{"compound": "LaScO3", "space_group": "R-3c", "system": "at the lattice parameters of LaLuO3", "method": "GGA-PBE", "directional harmonic mean hole mass ⟨1/m_h*⟩⁻¹ [m_0]": 0.881}
{"compound": "ThZn2", "space_group": "P6/mmm", "system": "strained +3.6% in shear between [1-100] and [11-20]", "method": "PET-MAD-S 1.6 (machine-learned potential)", "frequency of the lowest Γ-point optical mode (negative values denote imaginary frequencies) [cm-1]": 97.93}
{"compound": "Pb4SeS3", "space_group": "Pm-3m", "method": "GGA-PBEsol", "V/N [Å^3/atom]": 26.3}
{"compound": "MnPtAgPb", "space_group": "P4/nmm", "method": "SevenNet-0 (machine-learned potential)", "energy relative to the ordered F-43m structure [meV/atom]": 9.103}
{"compound": "diamond (C)", "system": "-1.5% (001) biaxial strain", "measured": "unstrained C (Fd-3m): volume 5.67 Å³/atom (313 K, diffraction)", "method": "LCBOP (force field)", "V/N [Å^3/atom]": 5.5}
{"compound": "NbReS4", "system": "two-dimensional (2D) nanosheet, under an in-plane biaxial strain of +2.4%", "method": "r²SCAN", "average electron effective mass [m_0]": 1.29}
{"compound": "TaHf3N4", "space_group": "R-3m", "system": "at 1.5 GPa", "method": "GGA-PBEsol", "V/N [Å^3/atom]": 11.1}
{"compound": "tetragonal WO3", "space_group": "P4/ncc", "measured": "WO3 (P21/c): formation enthalpy -201.45 kcal/mol (298 K, yellow form)", "method": "rSCAN", "remark": "doubtful: it includes the strain energy of another functional's geometry", "heat of formation [eV atom⁻¹]": -2.32}